Task: estimate the AM05 result for Y2ScInN [P4/mmm].
Answer: theoretical band gap 0.0 eV

Q: What does rev-vdW-DF2 give for Hf$_2$NbTe$_6$ [P-31m, trigonal] (P-31m ordering, 33% unlike pairs)?
A: The density of states within about 0.4 eV of the Fermi level is 0.471 states/eV per atom and the energy relative to the P-31m order with 67% unlike pairs is -3.312 meV/atom.

Q: What does LDA give for CrAl3 [I4/mmm] (+1% uniaxial strain along [001]) (remark: not the ground state)?
A: The net magnetic moment is 0.4 μB per atom.

Q: What does r2SCAN give for UAs [P63/mmc] (remark: doubtful)?
A: The shear modulus (Hill average) is 15.98 GPa, the Young's modulus (Hill average) is 43.94 GPa and the Poisson's ratio (Hill average) is 0.375.

Q: What does PBEsol give for Ru$_5$Ir$_2$Si$_2$Ge$_2$ [P3m1, trigonal]?
A: The density of states within about 0.4 eV of the Fermi level is 0.875 states/eV per atom, the spin polarisation near the Fermi level is -4.47 % and the largest spin moment on one atom is 0.732 μB.

Q: What does HLE16 give for Cs$_3$AgH$_4$ [Imm2, orthorhombic] (remark: doubtful)?
A: The mean electron effective mass is 1.12 electron masses.

Q: What does r2SCAN give for TiSn$_2$NbSe$_8$ [P3m1, trigonal]?
A: The density of states within about 0.4 eV of the Fermi level is 0.282 states/eV per atom.

Q: What does PBEsol give for Pd$_5$Sn$_2$ [P4/mmm, tetragonal] (remark: without LO-TO splitting)?
A: The highest zone-center phonon frequency is 220 cm⁻¹.

Q: What does r²SCAN+D3(BJ) give for C$_2$H$_3$AgClN [P2$_1$/m, monoclinic] (external pressure of 4.5 GPa)?
A: The theoretical smallest direct gap is 3.162 eV.

Task: estimate the BEEF-vdW result for Ca4As2HBr [R3m] (R3m order with 30% unlike pairs).
Answer: density of states within about 0.4 eV of the Fermi level 0.409 states/eV per atom

Q: What does PBEsol give for PdPtNiGa [P4/nmm, tetragonal]?
A: The density of states within about 0.2 eV of the Fermi level is 0.873 states/eV per atom.

Q: What does r2SCAN give for Mg$_2$Be$_3$SSe$_4$ [R3m, rhombohedral]?
A: The hole mass (harmonic mean over directions) is 0.663 m_e.

Q: What does HSE06 give for CuAgSbO3 [Pc] (at 10 GPa)?
A: The longest distance from Sb to its first shell of neighbours is 2.057 Å and the change in volume is -10.61 %.

Task: estimate the r2SCAN result for Nb$_4$CoPtAl$_6$ [P-3m1, trigonal] (under biaxial strain of -2.4% in the (0001) plane, other dimensions fixed).
Answer: theoretical band gap 0.0 eV

Task: estimate the r²SCAN+rVV10 result for TiSe$_2$ [R-3m, rhombohedral] ((0001) in-plane biaxial strain of +2.4%).
Answer: theoretical band gap 0.0 eV
Measurements on unstrained TiSe2 (1T, normal (undistorted) phase, P-3m1) find a band gap of 0.08 eV (single crystal, ARPES).

Q: What does WC give for Zr$_{12}$AlGaO$_2$ [R-3, rhombohedral]?
A: The density of states within about 0.4 eV of the Fermi level is 0.915 states/eV per atom.